{"compound": "rhombohedral TiV2NiSi2", "space_group": "R-3m", "method": "PET-OMat-S (machine-learned potential)", "lowest optical phonon at the zone centre (negative if imaginary) [cm⁻¹]": 166.2}
{"compound": "NaHSe", "space_group": "P4mm", "method": "N12", "mean electronic relative permittivity": 2.927, "onset of strong absorption (10 per μm) [eV]": 3.925, "reflectance at 589 nm [%]": 10.57, "refractive index at 589 nm": 1.963, "extinction coefficient at 589 nm": 0.009, "refractive index at 193 nm": 1.816}
{"compound": "CrB-type MnB", "expt.": "saturation moment per atom 0.77 μB (10 K, vibrating-sample magnetometry)", "method": "vdW-DF2", "net magnetic moment [μB per atom]": 0.74}
{"compound": "rhombohedral GaAl4PSb4", "space_group": "R3m", "method": "MACE-MPA-0 (machine-learned potential)", "formation energy [eV per atom]": -0.20}
{"compound": "trigonal SnBr2", "space_group": "P-3m1", "system": "on the lattice of GeBr2", "expt.": "unstrained SnBr2 (Pnma): band gap 3.4 eV", "method": "DD-RSH-CAM", "calculated smallest direct gap [eV]": 2.612}
{"compound": "tetragonal ReNiZn4Cd2", "space_group": "P4/mmm", "method": "PBEsol", "density [g/cm³]": 10.39, "mean distance to the nearest neighbour [Å]": 2.702, "lattice constant a [Å]": 5.651, "lattice constant c [Å]": 3.660, "mean distance from the Re site to its 12 nearest neighbours [Å]": 2.757}
{"compound": "triclinic C4H15B11Br6Si", "space_group": "P-1", "expt.": "volume 13.51 Å³/atom (150 K, diffraction)", "method": "r2SCAN+rVV10", "volume [Å³ per atom]": 13.2}
{"compound": "L10 TiIr", "system": "-1.6% uniaxial strain along [110]", "expt.": "unstrained TiIr (P4/mmm): a = 2.925, c = 3.446 Å (diffraction)", "method": "r²SCAN", "lattice constant a [Å]": 2.908, "lattice constant c [Å]": 3.503, "density [g/cm³]": 13.46, "mean distance to the nearest neighbour [Å]": 2.682, "shortest distance from Ti to its first shell of neighbours [Å]": 2.682, "longest distance from Ti to its first shell of neighbours [Å]": 2.908}
{"compound": "orthorhombic CuMoO4", "space_group": "Cmcm", "method": "HSE06", "largest spin moment on one atom [μB]": 0.768}
{"compound": "cubic In3GeN", "space_group": "Pm-3m", "system": "at 12 GPa", "method": "HSE06", "density of states within about 0.2 eV of the Fermi level [states/eV per atom]": 0.135}
{"compound": "HfV2C2", "space_group": "R-3m", "method": "optB88-vdW", "calculated band gap [eV]": 0.00}
{"compound": "orthorhombic ZnGeN2", "space_group": "Pna2_1", "system": "+2.25% uniaxial strain along [100], other dimensions held", "method": "r²SCAN", "mean distance to the nearest neighbour [Å]": 1.913, "shortest distance from N to its first shell of neighbours [Å]": 1.864, "longest distance from N to its first shell of neighbours [Å]": 2.068}
{"compound": "monoclinic Ni4AuIn", "space_group": "C2/m", "method": "WC", "density of states within about 0.2 eV of the Fermi level [states/eV per atom]": 1.276}
{"compound": "triclinic Co4FePtNi12", "space_group": "P-1", "system": "-2% uniaxial strain along [100]", "method": "r²SCAN", "density of states within about 0.4 eV of the Fermi level [states/eV per atom]": 0.932, "spin polarisation near the Fermi level [%]": -70.34, "largest spin moment on one atom [μB]": 3.087, "energy relative to the unstrained cell [meV/atom]": 3.918, "uniaxial stress, positive in tension [GPa]": -5.859}
{"compound": "orthorhombic BaCaSnO4", "space_group": "Cmc2_1", "method": "r²SCAN", "formation energy [eV per atom]": -2.61}
{"compound": "Hf2Mn3Fe", "space_group": "R-3m", "method": "r²SCAN", "remark": "doubtful", "spin polarisation near the Fermi level [%]": 45.27}